DFT results

| Formula | Space group | System | Theory | Remark | Result | experimental value |
|---|---|---|---|---|---|---|
| trigonal Ca$_{2}$SCl$_{2}$ | P$\bar{3}$m1, No. 164 | - | rev-vdW-DF2 | - | bulk elastic modulus 27 GPa | - |
| WAlO4 | Cmmm | +2% biaxial strain in the (001) plane, other dimensions held | r2SCAN-L | - | density of states within about 0.2 eV of the Fermi energy 0.192 states/eV per atom; E$_{strained}$ − E$_{unstrained}$ 13.55 meV atom⁻¹; average in-plane stress (σ$_{xx}$ + σ$_{yy}$)/2 (tensile > 0) 11.15 GPa | - |
| orthorhombic Sr$_{2}$CaF$_{6}$ | Immm, No. 71 | - | optB88-vdW | - | atomic volume 15.6 Å^3/atom | - |
| ZnSiN2 | P3m1 | -0.75% uniaxial strain along [11-20] | DFT (PBEsol) | - | atomic volume 10.4 Å^3/atom | - |
| trigonal Ca$_{2}$YS$_{3}$ | P$\bar{3}$m1, No. 164 | uniaxial strain ε = -3% along [0001] | r2SCAN meta-GGA | - | density of states within about 0.2 eV of the Fermi energy 0.228 states/eV per atom; E$_{strained}$ − E$_{unstrained}$ 6.224 meV atom⁻¹; axial stress under uniaxial loading (tensile positive) -2.928 GPa | - |
| orthorhombic Be$_{2}$Hg$_{2}$STe$_{3}$ | Pmm2, No. 25 | - | DFT (PBEsol) | - | atomic volume 25.5 Å^3/atom | - |
| triclinic Na$_{2}$Al$_{2}$SeS$_{3}$ | P1, No. 1 | - | PET-OMat-S (machine-learned potential) | - | atomic volume 24.1 Å^3/atom | - |
| monoclinic TeSe$_{2}$ | C2, No. 5 | - | MS-PBEl | - | calculated energy band gap 0.76 eV | - |
| MgZn3Te4 | P-4m2 | - | r2SCAN meta-GGA | - | atomic volume 29.8 Å^3/atom | - |
| orthorhombic TaPd$_{2}$ | Immm, No. 71 | -2.25% biaxial (100) strain at constant perpendicular cell length | r2SCAN meta-GGA | - | lowest zone-center optical phonon frequency (negative if imaginary) 131.6 cm⁻¹ | - |
| rhombohedral SnZrCl$_{6}$ | R$\bar{3}$, No. 148 | uniaxial strain ε = -0.8% along [0001] | DFT-LDA | - | atomic volume 24.9 Å^3/atom | - |
| triclinic C$_{4}$F$_{12}$P$_{2}$ | P$\bar{1}$, No. 2 | at a pressure of 0.5 GPa | DD-PBE0 | - | calculated energy band gap 7.35 eV | - |
| CoCuPd8 | Cmmm | at 3 GPa | r2SCAN meta-GGA | - | a-axis length 3.894 Å; b 18.58 Å; c lattice constant 3.895 Å; mass per unit volume 11.48 g cm⁻³; mean nearest-neighbour distance 2.650 Å; shortest bond length from Pd to its first coordination sphere 2.580 Å | - |
| 2H-zinc monosulfide | - | +2% (10$\bar{1}$0) biaxial strain | PBEsol+D3(BJ) | - | calculated energy band gap 1.83 eV | unstrained ZnS (2H, P63mc): band gap 3.91 eV (2 K, gap at Gamma) |
| hexagonal GeSiC$_{2}$ | P$\bar{6}$m2, No. 187 | uniaxial strain ε = +1% along [11$\bar{2}$0] | r2SCAN+rVV10 | - | E$_{strained}$ − E$_{unstrained}$ 2.018 meV atom⁻¹; axial stress under uniaxial loading (tensile positive) 4.354 GPa | - |
| cubic LaSc$_{3}$S$_{4}$ | Pm$\bar{3}$m, No. 221 | +1.5% (001) biaxial strain | WC | - | atomic volume 20.0 Å^3/atom | - |
| Sc3ZrSn2 | P-4m2 | - | DFT-LDA | doubtful: it includes the strain energy of another functional's geometry | E$_{form}$ -0.60 eV atom⁻¹ | - |
| rhombohedral MnNi$_{4}$Ga$_{3}$ | R$\bar{3}$m, No. 166 | - | PET-OMat-S (machine-learned potential) | - | atomic volume 12.3 Å^3/atom | - |
| tetragonal Au$_{2}$AgAl | P4/mmm, No. 123 | - | HISS | - | calculated energy band gap 0.00 eV | - |
| tetragonal Cu$_{2}$IrMg | P4/mmm, No. 123 | - | HSE03 | without LO-TO splitting | ω$_{max}$(Γ) 315 cm⁻¹ | - |
| tetradymite Bi$_{2}$Te$_{2}$S | - | +1.12% shear deformation between [1$\bar{1}$00] and [0001] | M06-HF | - | calculated energy band gap 5.21 eV | unstrained Bi2Te2S (R-3m): band gap 0.22 eV (polycrystal, from the Seebeck coefficient against temperature) |
| cubic Na$_{3}$AuO | Pm$\bar{3}$m, No. 221 | - | SevenNet-0 (machine-learned potential) | - | E$_{form}$ -0.86 eV atom⁻¹ | - |
| monoclinic Ni$_{2}$CuAl$_{3}$ | P2/m, No. 10 | - | HSE06 hybrid DFT | - | calculated energy band gap 0.00 eV | - |
| monoclinic Zr$_{3}$S$_{3}$Se$_{2}$Te | Cm, No. 8 | -1.5% (001) biaxial strain | vdW-DF-cx | - | density of states within about 0.2 eV of the Fermi energy 0.150 states/eV per atom | - |
| tetragonal YPdAl$_{5}$ | P4/mmm, No. 123 | - | BLYP | - | E$_{form}$ -0.58 eV atom⁻¹ | - |
| CdZnTe2 | P-4m2 | - | HSE06 hybrid DFT | - | lowest zone-center optical phonon frequency (negative if imaginary) 35.21 cm⁻¹ | - |
| cubic CsLiSeO$_{4}$ | F$\bar{4}$3m, No. 216 | - | MACE-MPA-0+D3(BJ) (machine-learned potential) | - | speed of sound (longitudinal, polycrystalline) 3.801 km/s; v$_{t}$ (polycrystal) 1.990 km/s; θ$_{D}$ from the mean sound velocity 245.9 K | - |
| Li3N | Pm-3m | +3% uniaxial strain along [001], other dimensions held | DFT (PBEsol) | - | E$_{strained}$ − E$_{unstrained}$ 3.671 meV atom⁻¹; axial stress under uniaxial loading (tensile positive) 3.021 GPa | - |
| orthorhombic FrNa$_{4}$Br$_{5}$ | Immm, No. 71 | - | HSE06 hybrid DFT | - | atomic volume 32.9 Å^3/atom | - |
| CsPS2 | R-3m | - | vdW-DF-C09 | - | calculated smallest direct gap 1.386 eV | - |
| stannite Cu$_{2}$HgGeTe$_{4}$ | I$\bar{4}$2m, No. 121 | - | DFT-LDA | without LO-TO splitting | ω$_{max}$(Γ) 222 cm⁻¹ | - |
| Heusler ZrPd2Al | Fm-3m | - | r2SCAN meta-GGA | - | E$_{form}$ -0.84 eV atom⁻¹ | - |